The neutral tellurium vacancy in Zn3S2Te (space group Imm2) (cell size N_atoms = 30) was studied in r²SCAN, where its calculated widest DOS gap near the Fermi level EF equals 2.107 eV and its calculated ε(lowest unoccupied) − ε(highest occupied) equals 2.107 eV.
A neutral Zr-on-Hf antisite (next to 3 S and 3 Se) in Hf2ZrS2Se4 (space group P3m1) (36-atom cell) was studied in r2SCAN+rVV10, where its calculated widest DOS gap near the Fermi level EF equals 0.651 eV and its calculated ε(lowest unoccupied) − ε(highest occupied) equals 0.651 eV.
A neutral zinc-on-magnesium antisite (site 2 of 3) in Mg3CdZn4O8 (space group P3m1) (cell size N_atoms = 48) was studied in HSE06, where its calculated widest DOS gap near the Fermi level EF equals 2.146 eV and its calculated ε(lowest unoccupied) − ε(highest occupied) equals 2.146 eV.
Rb2NaCrCl6 (space group Fm-3m) was studied in B3LYP, where its calculated widest DOS gap near the Fermi level EF equals 4.066 eV, its calculated ε(lowest unoccupied) − ε(highest occupied) equals 4.066 eV and its maximum local spin moment equals 2.703 Bohr magnetons.
Within HSE06, InAl3As3Sb (space group Pm) is found to have a calculated widest DOS gap near the Fermi level EF of 1.409 eV and a calculated ε(lowest unoccupied) − ε(highest occupied) of 1.409 eV.
Within DD-r2SCANH+SOC, a tellurium-for-selenium substitution (site 2 of 4) in Hf4ZrS6Se4 (space group P3m1) (substituted fraction x = 1/12) is found to have a calculated widest DOS gap near the Fermi level EF of 0.861 eV and a calculated ε(lowest unoccupied) − ε(highest occupied) of 0.861 eV.
Within r2SCAN+D4, a tellurium-for-sulfur substitution (site 2 of 4) in boron disulfide (space group P2_1/c) (dopant: Te, 3.12%) (remark: doubtful: the cell isn't fully relaxed) is found to have a calculated widest DOS gap near the Fermi level EF of 2.422 eV and a calculated ε(lowest unoccupied) − ε(highest occupied) of 2.422 eV.
A neutral cadmium-on-magnesium antisite in ordered Mg0.4Cd0.6S (space group Imm2) (cell size N_atoms = 30) was studied in HSE06, where its calculated widest DOS gap near the Fermi level EF equals 2.683 eV and its calculated ε(lowest unoccupied) − ε(highest occupied) equals 2.683 eV.
Within r2SCAN+D3(BJ)-ATM, a neutral sodium self-interstitial in Na2LiIrCl6 (space group R3) (cell size N_atoms = 40) is found to have a calculated widest DOS gap near the Fermi level EF of 1.873 eV and a calculated ε(lowest unoccupied) − ε(highest occupied) of 0.000 eV.
Measurements on In4Sn3O12 (alloy, R-3) find an optical gap of 3.8 eV (film, UV absorption edge). Within PBEsol, In4Sn3O12 (space group P1) is found to have a calculated widest DOS gap near the Fermi level EF of 1.080 eV and a calculated ε(lowest unoccupied) − ε(highest occupied) of 1.080 eV.
Within HSE06, a neutral O vacancy (site 8 of 8) in Mg3Ga2GeO8 (space group Cm) (28-atom cell) is found to have a calculated widest DOS gap near the Fermi level EF of 1.811 eV and a calculated ε(lowest unoccupied) − ε(highest occupied) of 1.408 eV.
La2BiO5 (space group C2) was studied in B1WC, where its calculated widest DOS gap near the Fermi level EF equals 2.017 eV and its calculated ε(lowest unoccupied) − ε(highest occupied) equals 2.017 eV.
The neutral mercury vacancy in CdHg2S3 (space group I-4m2) (cell size N_atoms = 30) was studied in PBEsol, where its calculated widest DOS gap near the Fermi level EF equals 0.291 eV and its calculated ε(lowest unoccupied) − ε(highest occupied) equals 0.000 eV.
Measurements on undoped Zn2Mo3O8 (P63mc) find a band gap of 1.9 eV. A manganese-for-zinc substitution (6-fold site) in Zn2Mo3O8 (space group P6_3mc) (substituted fraction x = 1/4) was studied in HSE06 (remark: doubtful: this method may have relaxed the cell to another structure than the given one), where its calculated widest DOS gap near the Fermi level EF equals 1.640 eV and its calculated ε(lowest unoccupied) − ε(highest occupied) equals 1.640 eV.
Within LDA, a tellurium-for-sulfur substitution in AgHgSBr (space group Pmma) (substituted fraction x = 1/8) is found to have a calculated widest DOS gap near the Fermi level EF of 0.981 eV and a calculated ε(lowest unoccupied) − ε(highest occupied) of 0.981 eV.
Within HSE06, Ca6Si2O (space group P2_1/c) is found to have a calculated widest DOS gap near the Fermi level EF of 0.774 eV and a calculated ε(lowest unoccupied) − ε(highest occupied) of 0.774 eV.